First-principles data

PBE+D4 predicts that zinc-blende cadmium(II) selenide has an average volume per atom of 28.9 A^3/atom. In experiments on CdSe (P63mc), the volume is 28.05 Å³/atom (diffraction).
MACE-MPA-0 (machine-learned potential) predicts that HfSi2N3 (I4/mmm) has an average volume per atom of 10.5 A^3/atom.
GGA-PBE predicts that Pb4SeS3 (Pm-3m) (+2.4% (001) biaxial strain) has an average volume per atom of 29.1 A^3/atom.
r2SCAN meta-GGA gives GaSc2P3 (P-6m2) an average volume per atom of 18.5 A^3/atom.
GGA-PBEsol gives Zn3CdSe3Te (Cm) an average volume per atom of 25.1 A^3/atom.
SevenNet-l3i5 (machine-learned potential) predicts that Ge2SiN4 (P21/m) has an average volume per atom of 12.0 A^3/atom.
DFT-LDA gives WPCl (P-6m2) an average volume per atom of 16.4 A^3/atom.
GGA-PBE gives CSiO4 (P-6m2) an average volume per atom of 13.6 A^3/atom.
rVV10 gives MnCl3 (manganese trichloride) (P3212) (remark: not the ground state; doubtful: the cells may differ in a second way, such as a distortion that only some of them made, so their differences needn't come from the stated change) an average volume per atom of 23.2 A^3/atom.
revPBE predicts that Nb5TaN6 (P-62m) (+0.8% (0001) biaxial strain) has an average volume per atom of 11.0 A^3/atom.
GGA-PBEsol gives SiGe (Pmm2) an average volume per atom of 21.2 A^3/atom.
GGA-PBEsol predicts that Mn2SSe (C2/m) (ε_[001] = -0.8%, uniaxial) has an average volume per atom of 17.1 A^3/atom.
r2SCAN+D3(BJ) gives GaN5O14 (I-4) (+4.5% biaxial strain in the (001) plane) an average volume per atom of 12.8 A^3/atom. As measured, unstrained GaN5O14 (C2) has a volume of 12.78 Å³/atom (173 K, diffraction).
GGA-PBEsol gives Al3As2Sb (P3m1) an average volume per atom of 25.0 A^3/atom.
MACE-MPA-0+D3(BJ) (machine-learned potential) predicts that Hf2BiLiO6 (C2/m) (+1.6% (001) biaxial strain) has an average volume per atom of 15.0 A^3/atom.
GGA-PBEsol predicts that Zn5S4Se (I-4m2) has an average volume per atom of 19.8 A^3/atom.
PET-OMat-S (machine-learned potential) gives Ti2Hf3N5 (Immm) an average volume per atom of 10.9 A^3/atom.
r2SCAN+D3(BJ) predicts that WReS2Se2 (P-6m2) (+1.5% biaxial strain in the (0001) plane) has an average volume per atom of 19.1 A^3/atom.
GGA-PBE gives wurtzite GaAs (P63mc) (at 0.5 GPa) an average volume per atom of 23.8 A^3/atom. As measured, GaAs (F-43m) at ambient pressure has a volume of 22.59 Å³/atom (diffraction).
GGA-PBEsol gives Mo2N (P-3m1) an average volume per atom of 11.9 A^3/atom. When Mo2N (I41/amd) is measured, the volume is 11.76 Å³/atom (diffraction).
SevenNet-0 (machine-learned potential) predicts that GaInY2O6 (P-6m2) has an average volume per atom of 13.7 A^3/atom.
GGA-PBEsol gives Ti2HfBa3O9 (Amm2) (ε_[001] = +1.2%, uniaxial) an average volume per atom of 13.4 A^3/atom.
PET-OMat-S (machine-learned potential) predicts that Al2IrNb (I-4m2) has an average volume per atom of 15.5 A^3/atom.
GGA-PBEsol gives CuPt-ordered In2PAs an average volume per atom of 26.6 A^3/atom.
optB88-vdW predicts that LuTaO4 (Cmmm) has an average volume per atom of 13.0 A^3/atom. Experiment gives LuTaO4 (P2/c) a volume of 11.92 Å³/atom (diffraction).
GGA-PBE predicts that Al2Nb3Mo3C4 (P-3m1) (ε_[11-20] = -1%, uniaxial) has an average volume per atom of 12.9 A^3/atom.
GGA-PBE gives Fe2ScLiO4 (P4/mmm) (4 GPa) an average volume per atom of 9.9 A^3/atom.
GGA-PBE gives Ni3Co3Ru2 (P-4m2) (remark: doubtful) an average volume per atom of 11.8 A^3/atom.
GGA-PBEsol gives Hf4ZrN5 (I4/m) an average volume per atom of 11.5 A^3/atom.
SevenNet-l3i5 (machine-learned potential) gives Ba2FeNbO6 (BFN) (I4/mmm) an average volume per atom of 13.8 A^3/atom.
PET-OMat-S (machine-learned potential) gives BaS (barium sulphide) (P63/mmc) (ε_[1-100] = +0.8%, uniaxial) an average volume per atom of 34.0 A^3/atom. Experiment gives unstrained BaS (Fm-3m) a volume of 32.58 Å³/atom (diffraction).
PET-MAD-S 1.6 (machine-learned potential) predicts that Ta2Zr2Si3Ge (Pm) has an average volume per atom of 17.3 A^3/atom.